Computed values

compound; space group; method; result; experiment
Nb3GaC; Cmcm; DFT (r2SCAN); net magnetic moment μ 0.0 μ_B/atom; -
magnesium tetraboride; Pnma, no. 62; DFT-PBEsol; volume 9 Å3/atom; volume = 9.04 Å³/atom (diffraction)